{"formula": "InSc₂N₃", "sg": "Immm, no. 71", "xc": "GGA-PBEsol", "bulk modulus [GPa]": 201}
{"formula": "ordered Hf₀.₅Zr₀.₅C", "sg": "P4/mmm, no. 123", "case": "(1,1) superlattice", "xc": "r2SCAN meta-GGA", "resistivity at 300 K [μΩ cm]": 16}
{"formula": "MoWSi", "sg": "R3m, no. 160", "xc": "PW91", "formation energy [eV per atom]": 0.2}
{"formula": "VHfN₂", "sg": "R3m, no. 160", "xc": "PET-OMat-S (machine-learned potential)", "shear modulus (Hill average) [GPa]": 74.07, "Young's modulus (Hill average) [GPa]": 194.8, "elastic constant C11 [GPa]": 297.6, "elastic constant C12 [GPa]": 130.9, "elastic constant C13 [GPa]": 100.1, "elastic constant C33 [GPa]": 325.4}
{"formula": "B4 MgS", "expt.": "MgS (Fm-3m): highest zone-centre phonon 240 cm⁻¹ (infrared spectroscopy)", "xc": "GGA-PBEsol", "remark": "without LO-TO splitting", "highest zone-center phonon frequency [cm⁻¹]": 339}
{"formula": "Mg3Sb2", "sg": "P-3m1", "case": "at 2 GPa", "expt.": "Mg3Sb2 (La2O3 type (D5_2), P-3m1) at ambient pressure: a = 4.57, c = 7.23 Å; Mg3Sb2 (P-3m1) at ambient pressure: density 4.088 g/cm³ (298 K)", "xc": "GGA-PBEsol", "lattice constant a [Å]": 4.498, "lattice constant c [Å]": 7.075, "density [g/cm³]": 4.239, "mean distance to the nearest neighbour [Å]": 2.843, "shortest distance from Mg to its first shell of neighbours [Å]": 2.796, "longest distance from Mg to its first shell of neighbours [Å]": 3.199}
{"formula": "AlPtLi₂", "sg": "F4̄3m, no. 216", "expt.": "volume 13.47 Å³/atom (diffraction)", "xc": "optB88-vdW", "volume [Å³ per atom]": 14}
{"formula": "stishovite (SiO₂)", "expt.": "optical gap 8.75 eV (single crystal, 290 K, optical absorption threshold)", "xc": "GW (G0W0 from PBE)", "calculated band gap [eV]": 7.9}
{"formula": "KSe₃Br", "sg": "R3m, no. 160", "xc": "GGA-PBE", "remark": "doubtful", "mean electron effective mass [electron masses]": 2.07}
{"formula": "ordered Mg₀.₅Zn₀.₅O", "sg": "P3m1, no. 156", "case": "-2% isotropic strain within the (0001) plane", "xc": "GGA-PBEsol", "elastic constant C33 [GPa]": 214.7, "elastic constant C44 [GPa]": 35.74, "energy relative to the unstrained cell [meV/atom]": 6.658, "mean in-plane stress, positive in tension [GPa]": -4.233, "Poisson's ratio (Hill average)": 0.369, "longitudinal speed of sound in a polycrystal [km/s]": 6.772}
{"formula": "TaNbN", "sg": "P4/nmm", "xc": "GGA-PBEsol", "lattice constant a [Å]": 3.121, "lattice constant c [Å]": 7.914, "density [g/cm³]": 12.40, "mean distance to the nearest neighbour [Å]": 2.200}
{"formula": "AlTi₂C MAX phase", "case": "external pressure of 10 GPa", "xc": "SevenNet-0 (machine-learned potential)", "volume [Å³ per atom]": 13}